DFT results

InTi2B2 (Cmmm); AM05; average volume per atom 12.3 Å³ per atom
NiCoP (P4/nmm); HSE06; single-crystal elastic constant C33 464.3 GPa; single-crystal elastic constant C44 65.94 GPa; isotropic Poisson ratio (VRH) 0.324; v_L (polycrystal) 6.693 km/s; polycrystalline transverse sound velocity 3.414 km/s; θ_D from the mean sound velocity 515.6 K
LiCaAs (I4/mmm); optB86b-vdW; density of states N(E) averaged over approximately E_F ± 0.2 eV 0.187 states/eV per atom
In2SrBa2 (P-3m1); AM05; density of states N(E) averaged over approximately E_F ± 0.2 eV 0.740 states/eV per atom
PdSrCl4 (I4/mcm); HSE06; theoretical density 3.600 g/cm³; mean nearest-neighbour distance 2.434 angstrom; a 7.020 angstrom; c-axis length 12.57 angstrom; mean nearest-neighbour (NN) distance of palladium for a coordination number of 4 2.316 angstrom
VLiMgO4 (Cmcm); vdW-DF2 (remark: without LO-TO splitting); highest optical phonon frequency at Γ 859 cm-1
silicon dioxide (SiO2) (P6_322), uniaxially strained by +0.8% along [0001]; non-SCC DFTB (tight binding) (remark: without LO-TO splitting); highest optical phonon frequency at Γ 1225 cm-1 [experiment: unstrained SiO2 (P42/mnm): highest zone-centre phonon = 966.2 cm⁻¹ (Raman)]
MoZr2TiN4 (P3m1); vdW-DF-cx; density of states N(E) averaged over approximately E_F ± 0.2 eV 0.678 states/eV per atom; spin polarization near the Fermi level 0.85 %; largest local magnetic moment (spin contribution) 0.114 Bohr magnetons
AlGa2As3 (P-3m1); LDA; E_f -0.13 eV/atom
Zn4CdS3Te2 (R3m), -0.75% equibiaxial strain in (11-20); HSE06; average volume per atom 24.4 Å³ per atom
SnIn2 (C2/m); PBEsol; average volume per atom 25.9 Å³ per atom
PbSnSr2Si (Pm), -2.4% equibiaxial strain in (010); PBEsol; average volume per atom 29.0 Å³ per atom
1T-niobium ditelluride (P-3m1), uniaxially strained by +2.25% along [11-20]; vdW-DF-C09; density of states N(E) averaged over approximately E_F ± 0.2 eV 0.695 states/eV per atom; average v_F 4.210 10⁵ m/s; strain energy per atom 3.829 meV atom⁻¹; uniaxial stress (tension positive) 2.120 GPa
Sc4SbTe4 (C2/m), uniaxially strained by -3% along [001]; LDA; average volume per atom 25.4 Å³ per atom
Zn4SnSiO8 (F-43m); PET-OMAD-S (machine-learned potential); average volume per atom 10.6 Å³ per atom
VSeCl (P2_1/m); rVV10 (remark: doubtful: the run may have ended in a false, metastable or unconverged electronic or spin state); density of states N(E) averaged over approximately E_F ± 0.4 eV 0.603 states/eV per atom; spin polarization near the Fermi level -15.55 %; maximum zone-centre vibrational frequency of the computational cell 368.5 cm-1; largest local magnetic moment (spin contribution) 0.317 Bohr magnetons
YCsTe2 (R3m); vdW-DF3-opt1; average volume per atom 38.1 Å³ per atom
MnSeF (P3m1), under +1.5% shear between [11-20] and [1-100]; rVV10; lowest ω_opt(Γ) (< 0 if imaginary) 126.6 cm-1
GaInPdBa (R3m); HSE06; density of states N(E) averaged over approximately E_F ± 0.2 eV 0.617 states/eV per atom; average v_F 5.019 10⁵ m/s
Al3Pt2Ir (Cmmm), at the lattice parameters of IrCu2Al3; HSE06; computed bandgap energy 0.00 eV
Al3InSb4 (P-4m2); PBEsol; incompressibility 51 GPa
Cu3Nb (P6_3/mmc); HSE06 (remark: doubtful: it includes the strain energy of another functional's geometry); E_f 0.25 eV/atom
Sc6Sn2O (Fm-3m); PBEsol; density of states N(E) averaged over approximately E_F ± 0.2 eV 1.227 states/eV per atom; G_Hill 35.36 GPa; Young's modulus E in the Hill approximation 93.51 GPa; single-crystal elastic constant C11 116.9 GPa; single-crystal elastic constant C12 72.96 GPa; single-crystal elastic constant C44 48.69 GPa
Ga2Al2N3P (Cmm2); TPSSh; computed minimum vertical band gap 0.710 eV